Simulation summary

formula & symmetry & system & experimental value & method & result \\
\hline
metacinnabar (mercury(II) sulfide) & - & -0.5% uniaxial deformation along [001] & unstrained HgS (F-43m): volume = 25.05 Å³/atom (diffraction) & SCAN & volume per atom 25.8 A^3/atom \\
Ga$_2$Ti$_6$BC & Fm$\bar{3}$m & - & - & DFT (PBEsol) & compression modulus 152 GPa \\
SnMgAu$_2$Sr & I$\bar{4}$m2 & - & - & vdW-DF2 & density of states within about 0.2 eV of the Fermi energy 0.591 states/eV per atom \\
Ru$_3$V & P6$_3$/mmc & - & - & DFT-LDA & density of states within about 0.2 eV of the Fermi energy 1.335 states/eV per atom \\
InZrHf & I4mm & - & - & DFT (PBEsol) & density of states within about 0.2 eV of the Fermi energy 0.957 states/eV per atom; average v$_F$ 3.765 10⁵ m/s; G$_{VRH}$ 43.18 GPa; E$_{VRH}$ 113.5 GPa; elastic constant C$_{11}$ 200.7 GPa; elastic constant C$_{12}$ 30.12 GPa \\
WV$_4$Hf & F$\bar{4}$3m & - & - & HSE06 hybrid DFT & volume per atom 14.8 A^3/atom \\
Al2PAs & P3m1 & - & - & HISS & lowest Γ-point phonon frequency excluding acoustic modes (imaginary reported as negative) 52.78 cm-1 \\
MgTi$_2$ & I4/mmm & - & - & SCAN & density of states within about 0.2 eV of the Fermi energy 0.562 states/eV per atom; average v$_F$ 2.653 10⁵ m/s \\